Computed values

Crystal & Symmetry & System & Theory & Result & measured \\
\hline
LiNaSiH6 & F-43m & -0.5% uniaxial strain along [111] & DFT (PBE) & lattice parameter along the a axis 7.050 angstrom; calculated density 1.214 g cm⁻³; mean NN distance 1.738 angstrom; shortest Li–X distance (X in the first shell) 1.918 angstrom; longest Li bond length in the first coordination shell 1.923 angstrom; mean transverse strain ε_trans 0.105 % & - \\
Cs2RbCoF6 & P-1 & - & PBE+U & lattice parameter along the a axis 6.553 angstrom; lattice parameter b 6.594 angstrom; lattice constant c 6.594 angstrom & - \\
PbK4O4 & P-1 & - & DFT (r2SCAN) & lattice parameter along the a axis 6.585 angstrom; lattice parameter b 6.593 angstrom; lattice constant c 9.898 angstrom; calculated density 3.778 g cm⁻³; mean NN distance 2.346 angstrom; shortest O–X distance (X in the first shell) 2.075 angstrom & a = 6.586, b = 6.584, c = 9.866 Å (diffraction, on the paper's own axes) \\
Mo2SSe3 & P3m1 & +1.2% uniaxial strain along [0001] & PBE+D3(BJ) & lattice parameter along the a axis 3.240 angstrom; lattice constant c 25.39 angstrom; calculated density 6.630 g cm⁻³; mean NN distance 2.486 angstrom; shortest Se–X distance (X in the first shell) 2.519 angstrom; longest Se bond length in the first coordination shell 2.529 angstrom & - \\
GeSnSSe & R3m & at 8 GPa & DFT (PBEsol) & lattice parameter along the a axis 3.846 angstrom; lattice constant c 19.05 angstrom; calculated density 6.173 g cm⁻³; mean NN distance 2.674 angstrom; shortest Sn–X distance (X in the first shell) 2.739 angstrom; longest Sn bond length in the first coordination shell 2.872 angstrom & - \\
ZnLi6O4 & P42/nmc & - & DFT (PBE) & lattice parameter along the a axis 6.569 angstrom; lattice constant c 4.680 angstrom; calculated density 2.813 g cm⁻³; mean NN distance 1.941 angstrom & - \\
SbNbTe4 & - & sheet, +1% uniaxial strain in its plane, at right angles to a shortest lattice vector & DFT (PBEsol) & lattice parameter along the a axis 3.665 angstrom; lattice parameter b 6.236 angstrom; mean NN distance 2.861 angstrom; z_max − z_min of the atomic positions 4.736 angstrom; shortest Sb–X distance (X in the first shell) 2.929 angstrom; longest Sb bond length in the first coordination shell 3.290 angstrom & - \\
yttria & R-3c & - & DFT (r2SCAN) & lattice parameter along the a axis 5.784 angstrom; lattice constant c 15.08 angstrom; calculated density 5.148 g cm⁻³; mean NN distance 2.236 angstrom; shortest Y nearest-neighbor distance 2.236 angstrom & Y2O3 (cubic, Mn2O3 type, Ia-3): density 5.01 g/cm³ (X-ray cell dimensions) \\
MoWSe4 & P-3m1 & +1.5% biaxial strain in the (0001) plane & PBE+D3(BJ) & lattice parameter along the a axis 3.325 angstrom; lattice constant c 25.34 angstrom; calculated density 8.153 g cm⁻³; mean NN distance 2.539 angstrom; shortest W–X distance (X in the first shell) 2.543 angstrom; longest W bond length in the first coordination shell 2.543 angstrom & - \\
ZnAu4 & R-3m & -2.4% biaxial strain in the (0001) plane & DFT (PBE) & lattice parameter along the a axis 2.859 angstrom; lattice constant c 35.98 angstrom; calculated density 16.69 g cm⁻³; mean NN distance 2.795 angstrom; shortest Zn–X distance (X in the first shell) 2.752 angstrom; longest Zn bond length in the first coordination shell 2.859 angstrom & - \\
Cd2Mg2SeTe3 & Amm2 & -1% uniaxial strain along [001] & DFT (PBE) & lattice parameter along the a axis 4.585 angstrom; lattice parameter b 9.180 angstrom; lattice constant c 12.72 angstrom; calculated density 4.560 g cm⁻³; mean NN distance 2.737 angstrom; shortest Cd–X distance (X in the first shell) 2.726 angstrom & - \\
VTiO4 & Cm & - & DFT (PBE) & lattice parameter along the a axis 12.12 angstrom; lattice parameter b 3.750 angstrom; lattice constant c 6.539 angstrom; calculated density 3.798 g cm⁻³; mean NN distance 1.833 angstrom; ∠(a, c) of the conventional cell 106.7 degrees & - \\
α-sodium metaaluminate & - & -1.2% biaxial strain in the (0001) plane & DFT (PBE) & lattice parameter along the a axis 2.865 angstrom; lattice constant c 16.14 angstrom; calculated density 3.559 g cm⁻³; mean NN distance 2.045 angstrom; shortest O–X distance (X in the first shell) 1.942 angstrom; longest O bond length in the first coordination shell 1.942 angstrom & NaAlO2 (α-NaFeO2 type, R-3m): density 3.61 g/cm³ (high-pressure form, synthesised at 110 kbar and 900 C); unstrained NaAlO2 (α-NaFeO2 type, R-3m): a = 2.868, c = 15.88 Å \\
Si2CGe & Pmn21 & - & DFT (PBEsol) & lattice parameter along the a axis 3.381 angstrom; lattice parameter b 7.146 angstrom; lattice constant c 4.867 angstrom; calculated density 3.977 g cm⁻³; mean NN distance 2.016 angstrom; shortest Si–X distance (X in the first shell) 1.908 angstrom & - \\
Zr3HfC2N2 & Cm & -1.5% biaxial strain in the (100) plane & DFT (PBE) & lattice parameter along the a axis 10.98 angstrom; lattice parameter b 3.231 angstrom; lattice constant c 5.597 angstrom; calculated density 8.555 g cm⁻³; mean NN distance 2.289 angstrom; shortest Zr–X distance (X in the first shell) 2.292 angstrom & - \\
hafnium orthosilicate & P-6m2 & - & DFT (PBEsol) & lattice parameter along the a axis 5.811 angstrom; lattice constant c 9.415 angstrom; calculated density 3.264 g cm⁻³; mean NN distance 1.698 angstrom; shortest Hf–X distance (X in the first shell) 1.925 angstrom; longest Hf bond length in the first coordination shell 1.930 angstrom & HfSiO4 (tetragonal, I41/amd): density 7 g/cm³ (298 K) \\
GeSiO4 & I-4 & - & DFT (PBE) & lattice parameter along the a axis 5.047 angstrom; lattice constant c 7.506 angstrom; calculated density 2.861 g cm⁻³; mean NN distance 1.657 angstrom; shortest Ge–X distance (X in the first shell) 1.755 angstrom; longest Ge bond length in the first coordination shell 1.755 angstrom & - \\
beta-LiAsSe2 & - & - & DFT (PBEsol) & lattice parameter along the a axis 12.23 angstrom; lattice parameter b 5.381 angstrom; lattice constant c 5.476 angstrom; calculated density 4.814 g cm⁻³; mean NN distance 2.470 angstrom; ∠(a, c) of the conventional cell 113.4 degrees & - \\
In6TeSSe4 & Cm & -3.6% biaxial strain in the (001) plane & PBE+D3(BJ) & lattice parameter along the a axis 11.45 angstrom; lattice parameter b 4.004 angstrom; lattice constant c 14.85 angstrom; calculated density 6.058 g cm⁻³; mean NN distance 2.664 angstrom; shortest S–X distance (X in the first shell) 2.574 angstrom & - \\
AlAgCaLi & F-43m & - & DFT (PBEsol) & lattice parameter along the a axis 6.757 angstrom; calculated density 3.916 g cm⁻³; mean NN distance 2.926 angstrom; shortest Li–X distance (X in the first shell) 2.926 angstrom; longest Li bond length in the first coordination shell 2.926 angstrom & - \\
InBNAs & P-6m2 & at 0.5 GPa & r²SCAN+D3(BJ) & lattice parameter along the a axis 3.461 angstrom; lattice constant c 7.340 angstrom; calculated density 4.680 g cm⁻³; mean NN distance 1.998 angstrom; average of the 3 shortest interatomic distances from the In site 1.998 angstrom & - \\
NiPdSi2 & Pmn21 & - & DFT (PBE) & lattice parameter along the a axis 3.407 angstrom; lattice parameter b 5.436 angstrom; lattice constant c 5.921 angstrom; calculated density 6.701 g cm⁻³; mean NN distance 2.357 angstrom & - \\
NbVO4 & Cmmm & +1% biaxial strain in the (001) plane & DFT (PBEsol) & lattice parameter along the a axis 6.637 angstrom; lattice parameter b 6.729 angstrom; lattice constant c 2.937 angstrom; calculated density 5.262 g cm⁻³; mean NN distance 1.986 angstrom; shortest Nb–X distance (X in the first shell) 2.001 angstrom & - \\
Zn3Mg2O5 & Imm2 & -1.5% biaxial strain in the (001) plane & DFT (PBEsol) & lattice parameter along the a axis 3.195 angstrom; lattice parameter b 15.93 angstrom; lattice constant c 4.619 angstrom; calculated density 4.587 g cm⁻³; mean NN distance 1.964 angstrom; shortest Mg–X distance (X in the first shell) 1.959 angstrom & - \\